When Cd2Ga2O5 in R3m (on the lattice of Cd2In2O5) is calculated with HSE, the calculated Eg^dir is 1.295 eV.

We ran PBE0 on CsRbCaH4 in I4mm (+1.5% shear strain between [100] and [001]) and found that its calculated bandgap energy is 4.93 eV.

When Pd4Nb in I4/m, No. 87 is calculated with vdW-DF2, the V/N is 17.0 Å3/atom.

We ran HSE on In2RbClBr2 in I4/mmm, No. 139 and found that its wavenumber of the lowest-lying optical phonon at the Brillouin zone centre (negative if imaginary) is 18.76 cm^-1.

We ran r²SCAN on Ga2AlAs3 in I-4m2 (at 0.5 GPa) and found that its V/N is 22.6 Å3/atom.

When W3Ta2Ti in Cmm2, No. 35 is calculated with HSE, the V/N is 16.6 Å3/atom.

When ordered Mg0.6Zn0.4Te in I-4m2, No. 119 is calculated with SevenNet-l3i5 (machine-learned potential), the formation energy per atom is -0.71 eV/atom.

We ran r²SCAN on Ti4C2GeAl in P-6m2, No. 187 and found that its ρph(300 K) in the ab plane is 15.24 micro-ohm cm, its phonon-limited resistivity along the c axis at 300 K is 28.88 micro-ohm cm, its e-ph coupling constant is 0.245 and its mean free path of electrons at 300 K is 10.05 nm.

When NiAs-type titanium(II) sulfide (-3.6% [1-100] uniaxial strain) is calculated with PET-MAD-S 1.6 (machine-learned potential) (remark: without LO-TO splitting), the ω_max(Γ) is 337 cm^-1.

As measured, unstrained SrFeO3 (cubic perovskite, Pm-3m) has a highest zone-centre phonon of 559 cm⁻¹ (300 K, far-infrared ellipsometry). When cubic perovskite SrFeO3 in Pm-3m (-1.5% biaxial strain in the (110) plane) is calculated with SevenNet-0 (machine-learned potential) (remark: without LO-TO splitting), the ω_max(Γ) is 492 cm^-1.

When InAl3AsSb3 in R3m (on the lattice of GaAl3AsSb3) is calculated with HSE, the calculated bandgap energy is 0.49 eV.

When SnC (tin monocarbide) in P42/mnm, No. 136 (uniaxial [001] strain of +1%, laterally clamped) is calculated with r²SCAN (remark: without LO-TO splitting), the ω_max(Γ) is 684 cm^-1.